{"compound": "trigonal Cu₂CeLiP₂", "space_group": "P-3m1", "method": "DFT (r2SCAN)", "net magnetization [T]": 0.12, "spin polarisation at the Fermi level [%]": 84}
{"compound": "Sc3Ir2Pd", "space_group": "P4/mmm", "system": "193Ir Mössbauer spectrum", "method": "DFT (r2SCAN)", "δ_IS (Ir, rel. to Ir metal) [mm/s]": 1.33}
{"compound": "orthorhombic CoV₅", "space_group": "Cmmm", "method": "DFT (r2SCAN)", "avg. Bader charge (V) [e]": 0.24, "avg. Bader charge (Co) [e]": -1.18}
{"compound": "monoclinic Bi₂YLi₃S₆", "space_group": "C2/m", "method": "DFT (r2SCAN)", "E_form [eV per atom]": -1.27}
{"compound": "tetragonal Bi₂SnGa₂", "space_group": "I4/mmm", "method": "r2SCAN+rVV10", "plasma frequency ω_p [eV]": 7.65, "r.m.s. Fermi speed [×10⁵ m/s]": 11.6, "bulk resistivity × electron mean free path [×10⁻¹⁶ Ω m²]": 10.2, "smallest intraband plasma frequency [eV]": 7.07, "largest principal value of ω_p [eV]": 7.92, "best-axis ρλ [×10⁻¹⁶ Ω m²]": 9.48}
{"compound": "monoclinic hafnium tetrabromide (HfBr₄)", "space_group": "P2/c", "method": "r2SCAN+rVV10", "CBM effective mass [m_e]": 3.00}
{"compound": "monoclinic strontium selenite (SrSeO₃)", "space_group": "P2₁/m", "method": "r2SCAN shifted to the HSE06 gap", "long-wavelength limit of the optical refractive index n_∞": 1.83, "high-frequency relative permittivity": 3.36, "index of refraction n for 589 nm light": 1.86, "birefringence in the long-wavelength limit": 0.146, "refractive-index anisotropy at 589 nm": 0.157, "Abbe number": 39}
{"compound": "triclinic MnCd₂CsI₈", "space_group": "P-1", "method": "r2SCAN+U+rVV10", "n(I 5p) per atom summed over filled states": 5.5, "occupied I 5p band centre relative to the VBM [eV]": -1.55}
{"compound": "cubic europium(II) oxide (EuO)", "space_group": "Fm-3m", "method": "DFT (r2SCAN)", "Eu–O nearest-neighbor distance [Å]": 2.52}
{"compound": "CsFeSbCl6", "space_group": "C2", "method": "r2SCAN+U+rVV10 shifted to the HSE06 gap", "refractive index n for 589 nm light polarised almost normal to the a–b plane": 1.86, "n(589 nm) at 4° from the a axis": 1.90, "refractive index for 589 nm light polarised parallel to the b-axis": 1.91}
{"compound": "tetragonal GaNi₄La₂As₃", "space_group": "P-4m2", "method": "DFT (r2SCAN)", "DOS(E_F) [per eV per atom]": 0.49}
{"compound": "orthorhombic ScCuCaTe₃", "space_group": "Cmcm", "method": "r2SCAN+rVV10", "CBM effective mass [m_e]": 0.69}
{"compound": "La3BiN", "space_group": "Pm-3m", "method": "r2SCAN+rVV10", "cell volume per atom [Å^3/atom]": 26.4}
{"compound": "C7H8BBrO3", "space_group": "P-1", "method": "r2SCAN+rVV10", "cell volume per atom [Å^3/atom]": 10.3, "expt.": "volume = 11.04 Å³/atom (296 K, diffraction)"}
{"compound": "orthorhombic AlRuHf", "space_group": "Cmcm", "method": "DFT (r2SCAN)", "shear modulus [GPa]": 76.4, "Young's modulus of elasticity [GPa]": 200, "transverse contraction ratio": 0.31, "calculated density [g/cm3]": 10.1, "hydrostatic bulk modulus [GPa]": 172, "universal anisotropy": 0.50}
{"compound": "Pd2Pt3Ga2", "space_group": "C2/m", "method": "DFT (r2SCAN)", "Pd–Ga nearest-neighbor distance [Å]": 2.55, "Pt–Ga nearest-neighbor distance [Å]": 2.55}
{"compound": "NaPb2BiBr8", "space_group": "P2/m", "method": "r2SCAN+rVV10 shifted to the HSE06 gap", "n at 589 nm along the indicatrix axis 35° from the crystallographic c axis": 2.29, "refractive index for 589 nm light polarised parallel to the b-axis": 2.29, "n(589 nm) at 35° from the a axis": 2.31}
{"compound": "C3H12Ga2N2Se7", "space_group": "P21", "method": "r2SCAN+rVV10", "CBM effective mass [m_e]": 1.70}
{"compound": "YScCo2Ge2", "space_group": "P-3m1", "method": "DFT (r2SCAN)", "plasma frequency ω_p [eV]": 3.71, "r.m.s. Fermi speed [×10⁵ m/s]": 5.02, "bulk resistivity × electron mean free path [×10⁻¹⁶ Ω m²]": 18.8, "smallest intraband plasma frequency [eV]": 3.12, "largest principal value of ω_p [eV]": 3.97, "best-axis ρλ [×10⁻¹⁶ Ω m²]": 16.0}
{"compound": "orthorhombic holmium sesquisulfide (Ho₂S₃)", "space_group": "Pnma", "method": "DFT (r2SCAN)", "C44 [GPa]": 56.7, "C55 [GPa]": 47.9, "C66 [GPa]": 44.5}
{"compound": "rhombohedral NpCu₃Tl₂F₁₂", "space_group": "R-3m", "method": "r2SCAN+U+rVV10", "opposite-spin valence band edge below the VBM [eV]": 1.66, "energy of the other spin channel's band edge above the conduction band minimum [eV]": 0.39}
{"compound": "CdSnAsP", "space_group": "R3m", "method": "hybrid DFT (HSE06)", "calculated E_g [eV]": 0.00}
{"compound": "tetragonal AlPd₃Sr₂Si₄", "space_group": "P-4m2", "method": "DFT (r2SCAN)", "Re ε_r at 633 nm wavelength": -6.1, "imaginary relative permittivity (2nk) at 633 nm": 10}
{"compound": "rhombohedral InAg₂PtSc₄", "space_group": "R-3m", "method": "DFT (r2SCAN)", "imaginary part of the interband dielectric function at 0.5 eV": 54, "imaginary part of the interband dielectric function at 0.75 eV": 33, "imaginary part of the interband dielectric function at 1 eV": 21, "imaginary part of the interband dielectric function at 1.25 eV": 17, "imaginary part of the interband dielectric function at 1.5 eV": 15, "imaginary part of the interband dielectric function at 2 eV": 12}
{"compound": "orthorhombic UNiKTe₃", "space_group": "Cmcm", "method": "r2SCAN+rVV10", "avg. Bader charge (K) [e]": 0.81, "avg. Bader charge (Ni) [e]": 0.11, "avg. Bader charge (U) [e]": 1.70, "avg. Bader charge (Te) [e]": -0.87}
{"compound": "Ca2AuGa3", "space_group": "Cm", "method": "DFT (r2SCAN)", "product of resistivity and electron mean free path along the least favourable axis [×10⁻¹⁶ Ω m²]": 26.0}
{"compound": "orthorhombic Zr₂Sb₂S₇", "space_group": "Imm2", "method": "r2SCAN+rVV10", "V_zz(Sb) [×10²¹ V/m²]": -21.7, "Sb quadrupolar asymmetry parameter η_Q": 0.48, "modulus of the antimony nuclear quadrupole coupling e²Qq/h [MHz]": 285, "highest ν_NQR(Sb) [MHz]": 82.2}
{"compound": "Co19Si8B4", "space_group": "C2", "method": "DFT (r2SCAN)", "Co 3d partial density of states at the Fermi level per eV per Co atom": 0.36, "Si 3p partial density of states at the Fermi level per eV per Si atom": 0.12, "B 2p partial density of states at the Fermi level per eV per B atom": 0.089}
{"compound": "rhombohedral VTl₂KCl₆", "space_group": "R-3", "method": "r2SCAN+U+rVV10", "net magnetization [T]": 0.083}
{"compound": "tetragonal GaZn₂CoBa", "space_group": "P4/mmm", "method": "DFT (r2SCAN)", "avg. Bader charge (Ba) [e]": 1.18, "avg. Bader charge (Co) [e]": -0.61, "avg. Bader charge (Zn) [e]": -0.17, "avg. Bader charge (Ga) [e]": -0.22}
{"compound": "Y2MgAu3", "space_group": "P-3m1", "method": "DFT (r2SCAN)", "unscreened plasma energy of the conduction electrons [eV]": 4.20, "energy of the lowest plasmon mode [eV]": 11.95, "localized surface plasmon resonance quality factor −ε_1/ε_2 at 633 nm": 1.0, "total solar absorptance of an opaque surface [%]": 32, "visible light transmittance of a 10 nm film [%]": 49, "spectral extent of optical hyperbolicity [eV]": 0.00}
{"compound": "C16H14N2O3S", "space_group": "P-1", "method": "r2SCAN+rVV10 shifted to the HSE06 gap", "long-wavelength limit of the optical refractive index n_∞": 1.84, "high-frequency relative permittivity": 3.39, "index of refraction n for 589 nm light": 1.91, "birefringence in the long-wavelength limit": 0.480, "refractive-index anisotropy at 589 nm": 0.574, "Abbe number": 15}